According to HSE06@PBE, β-cristobalite SiO₂ (I4̄2d) (+3% biaxial strain in the (001) plane, other dimensions held) has a theoretical smallest direct gap of 7.487 eV. Experiment gives unstrained SiO2 (P42/mnm) an optical gap of 8.75 eV (single crystal, 290 K, optical absorption threshold).
According to HSE06 hybrid DFT, ScAlNAs (P3m1) (on the lattice of GaAlNAs) has a theoretical smallest direct gap of 1.409 eV.